Simulation summary

| Crystal | Symmetry | Case | lab value | Method | Remark | Highest optical phonon frequency at Γ [1/cm] |
|---|---|---|---|---|---|---|
| elemental gallium | R3̄m | at 2 GPa | Ga (Cmce) at ambient pressure: highest zone-centre phonon = 246 cm⁻¹ (Raman scattering) | DFT-PBEsol | without LO-TO splitting | 295 |
| VRu₂Zn | P4/mmm | at 4 GPa | - | DFT-PBEsol | without LO-TO splitting | 263 |
| Sb2S | P4/nmm | - | - | HSE06+D3(BJ) | without LO-TO splitting | 247 |
| L12 Pd₃Sn | - | - | - | DFT-PBEsol | without LO-TO splitting | 207 |
| BaCaAu₂Ag₂ | P3̄m1 | - | - | DFT-PBEsol | without LO-TO splitting | 180 |
| Mg₂ScNbO₆ | C2/m | - | - | DFT-r2SCAN | without LO-TO splitting | 805 |
| SnSi₃O₈ | Cmmm | - | - | PET-OMAD-S (machine-learned potential) | without LO-TO splitting | 888 |
| HfWTi₂Si₄ | Pmm2 | - | - | DFT-PBEsol | without LO-TO splitting | 417 |
| ScTeH | P6̄m2 | - | - | PBE0 | without LO-TO splitting | 807 |
| V2Ru3Zn | P4/mmm | -2.4% uniaxial strain along [001], other dimensions held | - | DFT-PBEsol | without LO-TO splitting | 289 |
| Cd₃GeI₈ | R3̄m | +1% biaxial strain in the (0001) plane | - | vdW-DF-cx | without LO-TO splitting | 157 |
| LaBiO₂Br₂ | P4mm | - | - | DFT-r2SCAN | without LO-TO splitting | 464 |